Computed values

## niggliite (PtSn), pressurized to 4 GPa
LAK results
volume per atom: 20.4 Å³/atom
experiment: PtSn (P63/mmc) at ambient pressure: volume = 19.81 Å³/atom (diffraction)